Calculated properties

LAK ΔSCF on r²SCAN geometries predicts that an In atom (with a share of the trapped electrons; neighbours O at 2.15, 2.16, 2.20, 2.22 and 2.35 Å; nearest metal Ga at 2.96 Å; 1.93 Å from the defect) at an O vacancy (charge 0; the missing O was bonded to 2 In and 1 Ga; nearest metals Ga at 1.6 Å, In at 1.9 Å, In at 2.6 Å, In at 3.5 Å and In at 3.7 Å) in amorphous In-Ga-Zn oxide (In:Ga:Zn = 3:1:1) (remark: not checked against measurements; a learned potential made the glass; it may ionize in a larger cell) has a core-level In 3d binding-energy shift (relative to its element's mean in the defect-free film) of -0.68 eV. r²SCAN-D4//ωB97X-D3(BJ) gives the gas-phase protolysis WH2Cp2 + HI → WHCp2I + H2 (remark: the same calculation in ωB97M-V missed its lab check on transition metals' reaction enthalpies) a reaction enthalpy at 298 K of -72.3 kJ/mol. HSE06 ΔSCF on r²SCAN+rVV10 geometries gives a C atom (in C6H20HfN3O3Zr; bonded to 3 H and N; one of 6 alike) of the adsorbed product of the step Hf-O-H* + Zr(NMe2)4 → Hf-O-Zr(NMe2)3* + HNMe2 (earlier: HfCl4 binds at O-H and loses Cl as HCl, then H2O replaces the grafted group's Cl with OH, releasing HCl (three times)) on α-cristobalite SiO2(101) surface with 4.9 single silanol groups per nm² (surface coverage 0.61 nm⁻²) (remark: its lab check passed, but had no case like this; the product may have lower forms) a core-level C 1s binding energy (from the vacuum level of the adsorbate-free surface, calibrated to one measured line) of 290.79 eV. r²SCAN-D4/SMD//B3LYP-D4 with 12 explicit outer waters predicts that the dissociation of [In(C2H6O7P2)(H2O)4]⁺ into [In(C2H6O7P2)(OH)(H2O)3] and H⁺ in aqueous solution (ligand, in any protonation state: 1-hydroxyethane-1,1-diphosphonate) (remark: the same calculation in ωB97M-V/SMD missed its lab check; the method's mean absolute error on like measurements is 2.6 log units) has a pKa at 25 °C of 5.0. B2GP-PLYP-D3(BJ)//ωB97X-D3(BJ) gives dissociative ionization of gaseous GeF(NH2)2 to GeF(NH2)⁺ + NH2 + 2e⁻ by electron impact (remark: not checked against measurements) a thermochemical threshold energy at 0 K of 11.00 eV. r²SCAN+rVV10 gives H2 adsorbed on a full inhibitor layer of ethanethiol (bound by EtSH + OH* → C2H5S* + H2O; 4.5 per nm²) on amorphous Al2O3 film surface with an areal OH density of 7.2/nm² (1.11 nm² of surface per supercell) (remark: this method missed its lab check on layers' densities and losses; one patch of a glass that a learned potential made; the slab has a lower form) a molecular adsorption energy (negative if bound) of -0.05 eV. optB88-vdW//rev-vdW-DF2 gives the reaction Ru(hfac)2(CO)2* → Ru(CF3C(O)CC(CF3)O)(hfac)(CO)2* + H* on Ru(0001) (hfac: hexafluoroacetylacetonate) (remark: the same calculation in rev-vdW-DF2 missed its lab check) an activation barrier from the adsorbed reactant of 1.27 eV and an energy of the transition state relative to the gas-phase reactant of -2.21 eV. DD-PBE0 on r²SCAN geometries gives an extra Na atom in hydrogenated amorphous silicon nitride (SiN:H) with 20% H (Fermi level at mid-gap) (remark: not checked against measurements; the glass is a bond-switching model; the guest binds to a flaw of the glass in some cells) a most stable charge state of 1 e. When LaNiAsO (P4/nmm) is measured, a = 4.123, c = 8.188 Å (powder, X-ray diffraction). DFT (r2SCAN) gives LaNiAsO (P4/nmm) a lattice constant a of 4.101 Å and a lattice constant c of 8.291 Å. ωB97M-V/SMD//B3LYP-D4 gives aqueous-phase scission of the silicon–germanium bond in SiH(OH)2-GeH3 (a molecular model for SiGe) by the OH⁻ ion (microsolvated by 3 extra waters, 1 mol/L etchant, associative route) (remark: this method missed its lab check; in ωB97M-V/SMD it lies below a neighboring minimum, so is no barrier from that side) a Gibbs energy of the second transition state relative to the separated reactants (Si-Ge breaks, 25 °C) of 0.6 kJ/mol. transition-state theory on optB88-vdW//r²SCAN+rVV10 predicts that the reaction [C5H7O2]* + HfCl4 → Cl* + [C5H7O2]HfCl3* at a full inhibitor layer of acetylacetone (enol) (bound by Hacac + OH* → C5H7O2* + H2O; 2.8 per nm²) on w-CoO(0001) with a bridging OH density of 5.7 × 10¹⁴ cm⁻² (Co native oxide model) (1.40 nm² periodic slab, gas held at 10 Pa) (remark: not checked against measurements; from a constrained structure, not a true saddle; this method nearly closes the oxide's gap; with estimated vibrations) has a Arrhenius activation energy of the reaction from the adsorbed state (250 °C) of 0.73 eV, a log10 of the rate constant of the reaction from the adsorbed state in s⁻¹ (250 °C) of 6.1 and a log10 of the reaction probability per collision (250 °C) of 0.0. r²SCAN+rVV10 predicts that Si(nPr)Cl3 adsorbed on Si0.5Ge0.5(100)-(2×1), with one H on each dimer atom (0.82 intact molecules per nm²) (remark: not checked against measurements; one random arrangement of the alloy) has an adsorption energy (negative if bound) of -0.42 eV.